Computed values

* germanium(II) sulfide (Fm-3m): rVV10 density 4.163 g/cm³, mean distance to the nearest neighbour 2.754 Å, lattice constant a 5.507 Å, shortest distance from Ge to another atom 2.754 Å; vs measured: GeS (amorphous): density = 3.31 g/cm³
* antiperovskite Ca3PbO (Pm-3m), +2% axial strain along [110] at fixed cross-section: r2SCAN energy relative to the unstrained cell 3.164 meV/atom, uniaxial stress, positive in tension 2.382 GPa
* Al1 As2 Ga2 P1 (Cm): MS2 hole mass (harmonic mean over directions) 0.219 m_e
* wurtzite InSb (P63mc), +2% biaxial strain in the (0001) plane: r2SCAN lowest optical phonon at the zone centre (negative if imaginary) 31.90 cm⁻¹
* ordered Al0.5In0.5N (Cm): PBE electron effective mass 0.16 electron masses
* cubic perovskite BaNbO3 (Pm-3m): PBEsol density of states within about 0.2 eV of the Fermi level 0.253 states/eV per atom
* InVO4 (I41/a): PBEsol volume 10.9 Å³ per atom; vs measured: InVO4 (Cmcm): volume = 13.53 Å³/atom (diffraction)
* WZ indium monoarsenide: LDA (remark: doubtful) elastic constant C44 22.01 GPa, Poisson's ratio (Hill average) 0.307, Vickers hardness (empirical estimate) 3.983 GPa, longitudinal speed of sound in a polycrystal 4.073 km/s, transverse speed of sound in a polycrystal 2.151 km/s, elastic Debye temperature 236.8 K; vs measured: InAs (F-43m): Poisson's ratio = 0.282 (isotropic average of measured elastic constants), longitudinal speed of sound = 4.35 km/s, transverse speed of sound = 2.35 km/s, Debye temperature = 262 K; InAs (sphalerite, F-43m): Vickers hardness = 3.3 GPa
* Mo1 Se1 Te1, 2D sheet: PBE (remark: doubtful) ionization energy 4.79 eV
* Ag3 Ni3 Sn2 (Amm2), ε_biax = -1% in the (001) plane: PBEsol lattice constant a 4.396 Å, lattice constant b 5.564 Å, lattice constant c 9.957 Å, density 10.05 g/cm³, mean distance to the nearest neighbour 2.658 Å, shortest distance from Ni to its first shell of neighbours 2.593 Å
* As1 B2 N1 (C2/m): rev-vdW-DF2 volume 10.9 Å³ per atom
* C15 ZrMn2 (Fd-3m): PBEsol volume 13.9 Å³ per atom
* As4SSe5, sheet: PBEsol calculated smallest direct gap 1.084 eV
* Ge3 S2 Te1 (I4/mmm): PBE volume 22.8 Å³ per atom
* Co1 Lu1 Mn1 O4 (R3m): PET-OMat-S (machine-learned potential) bulk modulus 150 GPa
* diantimony tritelluride (Pnma), uniaxially strained by +2.4% along [001]: optB88-vdW calculated smallest direct gap 0.466 eV
* Al5 Cu1 Ta1 W1 (P4/mmm): SevenNet-l3i5 (machine-learned potential) elastic constant C11 169.2 GPa, elastic constant C12 172.4 GPa, elastic constant C13 92.64 GPa, elastic constant C33 228.8 GPa, elastic constant C44 55.42 GPa
* Fe6 Nb1 Pb6 (P6/mmm): SevenNet-0 (machine-learned potential) volume 18.7 Å³ per atom
* HfTi6N7 (C2/m): SevenNet-0 (machine-learned potential) lowest optical phonon at the zone centre (negative if imaginary) 112.9 cm⁻¹
* Br3 Cs3 H3 Lu1 (R3m), pressure: 1 GPa: PBE electron effective mass 1.73 electron masses
* CuO (F-43m): LDA elastic constant C44 36.59 GPa
* Al1 In1 O3 (P63/mmc): PBEsol volume 10.9 Å³ per atom
* S4 Se2 Sn2 Ti1, 2D sheet: PBE lattice constant a 3.674 Å, lattice constant b 19.22 Å, mean distance to the nearest neighbour 2.535 Å, height between the outermost atoms 3.127 Å
* ordered Ga0.5Al0.5As (P3m1), P3m1 ordering, 33% unlike pairs: GFN1-xTB (tight binding) volume 22.8 Å³ per atom
* Mo1 S2 Se2 W1 (P-6m2), ε_biax = +3% in the (0001) plane: B3PW91 calculated band gap 0.81 eV; vs measured: Mo1 S2 Se2 W1 (alloy, P63/mmc): optical gap = 1.74 eV (nanostructure, UV-Vis absorbance)
* Ir3Co (Cmmm), +2.25% biaxial strain in the (001) plane: PBEsol lattice constant a 5.427 Å, lattice constant b 7.657 Å, lattice constant c 2.647 Å, density 19.19 g/cm³, mean distance to the nearest neighbour 2.647 Å, shortest distance from Co to its first shell of neighbours 2.647 Å
* Au1 Be1 (R-3m): PBE (remark: doubtful) bulk modulus 247 GPa
* MoP (P63/mmc), +3% biaxial strain in the (10-10) plane: PBEsol volume 14.7 Å³ per atom; vs measured: unstrained MoP (P-6m2): volume = 14.35 Å³/atom (diffraction)
* Mo2 S1 Se1 Te2 (P-6m2), P-6m2 ordering, 14% unlike pairs: LDA formation energy -0.57 eV per atom
* C1 Mg2 Na2 S1 (Pmm2): PET-OMAD-S (machine-learned potential) formation energy -0.07 eV per atom
* Ge2 Si2 Ti3 W1 (Pmm2): PBEsol formation energy -0.42 eV per atom
* ordered Ge0.25Si0.75 (P3m1), ε_biax = -2.4% in the (0001) plane: RPBE energy relative to the unstrained cell 16.21 meV/atom, mean in-plane stress, positive in tension -5.166 GPa